| Compound | Space group | System | Method | Remark | Result | experimental value |
|---|---|---|---|---|---|---|
| hafnia | P4₂/nmc | - | SCAN | - | computed VBM–CBM gap 5.14 eV | HfO2 (phase not stated): band gap 6.0 eV (gate dielectric) |
| LaSc2S4I | P4/mmm | - | PET-OMAD-S (machine-learned potential) | - | c44 6.17 GPa; Hill-averaged Poisson ratio 0.382; polycrystalline longitudinal elastic wave velocity vl 4.452 km/s; shear sound speed (polycrystalline) 1.946 km/s; θD from elastic constants 210.7 K | - |
| 1T-hafnium diselenide | - | (0001)-plane biaxial strain: +1.6%, cell clamped out of plane | GW (G0W0@PBE) | - | computed direct band gap 2.197 eV | unstrained HfSe2 (1T, P-3m1): smallest direct gap 2.02 eV (reflectivity) |
| rock salt silicon carbide | Fm-3m | - | PET-OMAD-S (machine-learned potential) | - | volume per atom 8.2 Å³ per atom | SiC (R3m): volume 10.35 Å³/atom (diffraction) |
| Zr₄GeSb₇ | Pm | - | DFT-PBEsol | - | volume per atom 22.8 Å³ per atom | - |
| Cd₂SnSe₂Te | Imm2 | - | PET-MAD-S 1.6 (machine-learned potential) | - | volume per atom 26.0 Å³ per atom | - |
| LiAlTi₂O₆ | Pmm2 | external pressure of 6 GPa | DFT (r2SCAN) | - | computed VBM–CBM gap 1.99 eV | - |
| CsCl-type HgMn | Pm-3m | +1% uniaxial strain along [001] | LDA (VWN) | - | DOS within ~0.4 eV of EF 0.644 states/eV per atom; largest local spin magnetic moment μ_spin 3.625 μB | unstrained HgMn (Pm-3m): ordered moment 3.9 μB (for Mn, neutron diffraction) |
| RbLaHf2O6 | P4/mmm | - | WC | - | formation enthalpy -3.30 eV/atom | - |
| CoNi2Si6 | P-3m1 | - | DFT-PBE | - | volume per atom 13.1 Å³ per atom | - |
| WHf₃O₈ | Cmmm | - | DFT-PBEsol | - | density ρ 9.691 g cm⁻³; average nearest-neighbor distance 2.034 Å; a 6.761 Å; cell length b 6.840 Å; unit cell dimension c 6.279 Å; average distance from the Hf site to its 6 nearest neighbors 2.078 Å | - |
| ScGe₂SbS₅ | - | two-dimensional crystal | DFT-PBE | doubtful: the k-points may have missed a band edge, or a crossing of bands | CBM effective mass 1.38 m_0 | - |